Computed values

| crystal | space group | observed | functional | polycrystalline shear modulus G [GPa] | orientation-averaged Young's modulus [GPa] | isotropic transverse contraction ratio | elastic constant C11 [GPa] | elastic constant C12 [GPa] | elastic constant C13 [GPa] |
|---|---|---|---|---|---|---|---|---|---|
| diopside (CaMgO₆Si₂) | - | shear modulus = 67 GPa (pyroxene, 300 K), Young's modulus = 160.3 GPa (diopside, isotropic mean value for mineral), Poisson's ratio = 0.26 (diopside, polycrystal, quasi-isotropic average) | B3LYP | 66.3 | 163 | 0.232 | 190 | 62.0 | 50.5 |
| EuO₃Ti | No. 221 | Young's modulus = 280 GPa (from the resonant ultrasound elastic moduli of Li et al.), C11 = 307.2 GPa (cubic perovskite, single crystal, 288 K, resonant ultrasound spectroscopy), C12 = 107.1 GPa (at 288 K, by resonant ultrasound spectroscopy, on a single crystal) | r2SCAN | 114 | 287 | 0.256 | 365 | 111 | 111 |
| Ca(OH)2 | P-3m1 | shear modulus = 20.9 GPa (single crystal, Brillouin scattering), Young's modulus = 52.2 GPa (single crystal, Brillouin scattering), Poisson's ratio = 0.225 (portlandite, polycrystal average from single-crystal elastic constants, Brillouin spectroscopy), C11 = 99.28 GPa (portlandite), C12 = 32.1 GPa (single crystal, Brillouin scattering), C13 = 8.4 GPa (single crystal, Brillouin scattering) | rev-vdW-DF2 | 22.7 | 56.6 | 0.246 | 105 | 32.1 | 11.6 |
| NiO | No. 225 | shear modulus = 90.77 GPa (single crystal, 298 K), Young's modulus = 231.9 GPa (single crystal, 298 K), Poisson's ratio = 0.28 (single crystal, 298 K), C11 = 344.6 GPa (bunsenite, single crystal, 298 K), C12 = 125 GPa (NaCl-type, 296 K) | vdW-DF3-opt2 | 77.9 | 208 | 0.334 | 372 | 127 | 127 |
| zincblende BrCu | - | C11 = 43.5 GPa, C12 = 34.9 GPa | revPBE+D3 | 8.56 | 24.4 | 0.422 | 57.7 | 48.9 | 48.9 |
| DyVO4 | I41/amd | C11 = 242 GPa, C12 = 50 GPa | rev-vdW-DF2 | 51.6 | 138 | 0.334 | 254 | 49.3 | 85.4 |
| AlGdO₃ perovskite | No. 62 | shear modulus = 120 GPa (perovskite, isotropic aggregate value) | r2SCAN+D3 | 126 | 315 | 0.248 | 314 | 125 | 125 |
| stibnite S₃Sb₂ | No. 62 | - | BEEF-vdW | 9.72 | 24.5 | 0.261 | 15.6 | 9.4 | 7.7 |
| ReO3-type F₃Sc | - | - | LDA | 45.2 | 119 | 0.314 | 281 | 19.5 | 19.5 |
| As₂Pt | No. 205 | - | r2SCAN+rVV10 | 101 | 251 | 0.236 | 342 | 66.6 | 66.6 |
| ReB4 | P63/mmc | - | r2SCAN+rVV10 | 243 | 584 | 0.200 | 606 | 126 | 121 |
| CoCO3 | R-3c | - | HSE06 | 60.1 | 156 | 0.297 | 258 | 108 | 77.3 |